Simulation summary

Calculations on Cd5SeTe4 [I-4] (shear strain of +4.5% between the [110] and [001] directions) with r2SCAN yield a calculated minimum direct energy gap of 0.980 eV. When unstrained Cd5SeTe4 (alloy, F-43m) is measured, the band gap is 1.43 eV (photoluminescence).